We ran r2SCAN on rhombohedral Bi2Sn3P6 (R3m, rhombohedral) and found that its V/N is 23 Å3/atom.

We ran PET-OMat-S (machine-learned potential) on K2ZnCl2Br2 (I4/mmm) and found that its V/N is 30 Å3/atom.

When orthorhombic Ca8Hg6AlCd (Cmmm, orthorhombic) is calculated with PBEsol, the V/N is 26 Å3/atom.

When InSc3N4 (R3m) (+1.2% biaxial strain in the (0001) plane) is calculated with SevenNet-l3i5 (machine-learned potential), the V/N is 15 Å3/atom.

When orthorhombic KAg3ZrSe2S2 (Cmm2, orthorhombic) ((001) plane strained biaxially by +3%) is calculated with PBEsol, the V/N is 28 Å3/atom.

When TiRuO3 (R3c) is calculated with vdW-DF2, the V/N is 11 Å3/atom.

When Ni3Pt4Cu (P4/mmm) (at 10 GPa) is calculated with EAM (force field), the V/N is 12 Å3/atom.

We ran HSE12s on tetragonal Nb8Au (I4/mmm, tetragonal) ((001) plane strained biaxially by -2%) and found that its V/N is 17 Å3/atom.

We ran PET-MAD-S 1.6 (machine-learned potential) on tetragonal MgLa2 (I4/mmm, tetragonal) (under an applied pressure of 6 GPa) (remark: doubtful: it relaxed to a cell whose proportions differ from the given one's by over 8%) and found that its V/N is 27 Å3/atom.

When elpasolite Cs2LiLaI6 is calculated with HSE06, the V/N is 46 Å3/atom.

We ran rVV10 on TaWZr2S8 (P3m1) and found that its V/N is 21 Å3/atom.

When monoclinic Ca2Mg2SiGe (Cm, monoclinic) is calculated with MACE-MPA-0 (machine-learned potential), the V/N is 23 Å3/atom.

We ran PBEsol on rhombohedral Mg5SSeTe3 (R3m, rhombohedral) (-2.4% uniaxial strain parallel to [1-100]) and found that its V/N is 29 Å3/atom.

We ran r2SCAN on Heusler TiCo2Al and found that its V/N is 12 Å3/atom.

We ran rev-vdW-DF2 on RuNiCu (Imm2) (at 7.5 GPa) and found that its V/N is 12 Å3/atom.

We ran LDA on orthorhombic Ba2Ca2ZnCu (Amm2, orthorhombic) (remark: doubtful: it relaxed to a cell whose proportions differ from the given one's by over 8%) and found that its V/N is 31 Å3/atom.

When monoclinic Cs2NiRhS4 (P2/c, monoclinic) (-3% uniaxial strain parallel to [010]) is calculated with PBEsol, the V/N is 21 Å3/atom.

We ran HSE06+D3 on rhombohedral Bi2Sb2STe5 (R3m, rhombohedral) (+2% uniaxial strain parallel to [11-20]) and found that its V/N is 32 Å3/atom.

We ran SG4 on Mo2C (I4/mcm) and found that its V/N is 11 Å3/atom.

We ran WC on orthorhombic GaBPAs (Pmm2, orthorhombic) and found that its V/N is 17 Å3/atom.

We ran PET-OMat-S (machine-learned potential) on orthorhombic HfZr2Pt4Ge4 (Immm, orthorhombic) (under an applied pressure of 4 GPa) and found that its V/N is 17 Å3/atom.

We ran SevenNet-l3i5 (machine-learned potential) on Hg2Zn3Te5 (I-4m2) and found that its V/N is 32 Å3/atom.

We ran PBEsol on MgPd3 (P63/mmc) and found that its V/N is 15 Å3/atom.

When TlMgSbBr6 (P312) (at 0.5 GPa) is calculated with PBEsol, the V/N is 33 Å3/atom.

When monoclinic C4H6N6O3 (C2/c, monoclinic) ((001) plane strained biaxially by -1.2%) is calculated with rVV10, the V/N is 9 Å3/atom. Experimentally, unstrained C4H6N6O3 (C2/c) has a volume of 9.76 Å³/atom (100 K, diffraction).

We ran LDA on C10H8N2S (P-1) and found that its V/N is 9 Å3/atom. Measurements on it find a volume of 10.49 Å³/atom (120 K, diffraction).

When gamma-caesium lead triiodide (Pnma, orthorhombic) is calculated with SevenNet-0 (machine-learned potential), the V/N is 49 Å3/atom. Experimentally, CsPbI3 (Pnma) has a volume of 47.46 Å³/atom (295 K, diffraction).

When CoNi3 (Pmmn) is calculated with r2SCAN, the V/N is 11 Å3/atom.

When Pt2SSe (P-4m2) is calculated with GAM, the V/N is 21 Å3/atom.

When triclinic Au2N4TeSe (P-1, triclinic) (ordering with P-1 symmetry, 67% of pairs unlike) is calculated with rev-vdW-DF2 (remark: doubtful: the cell isn't fully relaxed), the V/N is 25 Å3/atom.

When tetragonal Ba2ZrGeO6 (I4/mmm, tetragonal) is calculated with rigid-ion Morse (force field), the V/N is 13 Å3/atom.

We ran rev-vdW-DF2 on monoclinic Sn2Mo2Se3Te5 (Cm, monoclinic) (under an applied pressure of 8 GPa) and found that its V/N is 23 Å3/atom.